First-principles data

Compound  Space group  System  Functional  Remark  Result  measured
cadmium(II) iodide  -  free-standing 2D crystal  rSCAN  doubtful  harmonic average of the effective mass of holes over crystal directions 0.652 m_0  -
ZnInGaTe4  C2  +3% biaxial strain in the (001) plane  r²SCAN  -  lattice parameter a 8.473 angstrom; lattice parameter b 12.72 angstrom; unit-cell edge length c 6.105 angstrom; density 5.310 g/cm^3; mean NN distance 2.691 angstrom; minimum first-shell coordination distance d_min of In 2.832 angstrom  -
BP  P63/mmc  -  DFT-LDA  without LO-TO splitting  highest phonon wavenumber at q = 0 (without LO–TO splitting) 991 cm-1  BP (zinc blende, F-43m): highest zone-centre phonon = 794 cm⁻¹ (300 K, Raman scattering)
Cr3RuCN3  P3m1  -  GGA-PBEsol  -  atomic volume 8.4 A^3/atom  -
tetragonal RuNbN₂  P4/mmm, no. 123  6 GPa  PET-MAD-S 1.6 (machine-learned potential)  -  atomic volume 10.1 A^3/atom  -
Sr2TiPbO6  P4/mmm  at 7.5 GPa  GGA-PBEsol  -  lattice parameter a 5.641 angstrom; unit-cell edge length c 4.022 angstrom; density 6.828 g/cm^3; mean NN distance 2.119 angstrom; minimum first-shell coordination distance d_min of Pb 2.011 angstrom; longest Pb–neighbour distance in the first coordination sphere 2.085 angstrom  -
tetragonal MnFeNi₆  P4/mmm, no. 123  -  GGA-PBEsol  -  lattice parameter a 3.500 angstrom; unit-cell edge length c 7.007 angstrom; density 8.955 g/cm^3; mean NN distance 2.461 angstrom; minimum first-shell coordination distance d_min of Mn 2.475 angstrom; longest Mn–neighbour distance in the first coordination sphere 2.496 angstrom  -
tetragonal MgSnSeTe  P4/mmm, no. 123  -  PET-OMat-S (machine-learned potential)  -  atomic volume 27.4 A^3/atom  -
monoclinic HfPtS₄  P2/m, no. 10  -  optB86b-vdW  -  atomic volume 20.3 A^3/atom  -
cubic NaW₂O₄  Fd-3m, no. 227  -  GGA-PBE  doubtful: it includes the strain energy of another functional's geometry  formation energy -1.40 eV per atom  -
trigonal WMo₂ReS₈  P3m1, no. 156  biaxially strained by -0.5% in the (0001) plane  GGA-PBE  -  density of electronic states g(E) within roughly 0.4 eV on either side of the Fermi level 0.251 states/eV per atom; largest single-site spin moment (m_max) 0.000 Bohr magnetons  -
rhombohedral manganese metastannate  R3c, no. 161  -  GGA-PBEsol  -  magnetic moment 0.00 μ_B/atom  -
MoWS₄  -  free-standing 2D crystal  r²SCAN  -  ionization potential 5.99 eV  -
orthorhombic Hf₃TiS₈  Pmm2, no. 25  -  GGA-PBE  -  lowest optical phonon frequency at Γ (imaginary shown as negative) 44.47 cm-1  -
monoclinic MoSSe  Cm, no. 8  biaxially strained by -2.4% in the (100) plane  PBE+D3(BJ)  -  atomic volume 17.8 A^3/atom  -
monoclinic SnPtS₄  C2/m, no. 12  biaxially strained by +1% in the (100) plane  MACE-MPA-0+D3(BJ) (machine-learned potential)  -  atomic volume 20.6 A^3/atom  -
cubic PtIrSi  F-43m, no. 216  -  PET-OMat-S (machine-learned potential)  -  modulus of rigidity (Hill average) 84.64 GPa; modulus of elasticity (Hill average) 225.5 GPa; C11 453.8 GPa; C12 109.1 GPa; C44 50.28 GPa; Poisson's ratio (Hill) 0.332  -
hexagonal AgZn  P-6m2, no. 187  -  MACE-MPA-0 (machine-learned potential)  -  incompressibility 80 GPa  -
YScSi2O7  C2  -0.75% biaxial strain in the (001) plane  GGA-PBE  -  longest Sc–neighbour distance in the first coordination sphere 2.166 angstrom; relative change in the (001) interplanar spacing 0.782 %  -
rhombohedral NaAgClBr  R3m, no. 160  biaxially strained by +0.75% in the (0001) plane  GGA-PBEsol  -  relative change in the (0001) interplanar spacing -0.972 %  -
tetragonal V₂MoSe₆  P4₂/mnm, no. 136  -  GGA-PBEsol  -  density 6.187 g/cm^3; mean NN distance 2.382 angstrom; lattice parameter a 6.015 angstrom; unit-cell edge length c 9.965 angstrom; mean distance between the selenium site and the 3 closest atoms 2.452 angstrom  -
hexagonal Ni₂SSe  P-6m2, no. 187  -  r2SCAN+rVV10  -  density of electronic states g(E) within roughly 0.2 eV on either side of the Fermi level 0.630 states/eV per atom; modulus of rigidity (Hill average) 14.29 GPa; modulus of elasticity (Hill average) 41.46 GPa; C11 181.1 GPa; C12 139.6 GPa; C13 105.8 GPa  -
tetragonal Ti₂Ag  I4/mmm, no. 139  1.5 GPa  GGA-PBEsol  -  atomic volume 16.4 A^3/atom  -
double perovskite strontium magnesium tungstate  I4/m, no. 87  +0.5% uniaxial deformation along [001]  DFT-LDA  -  average transverse strain -0.151 %  -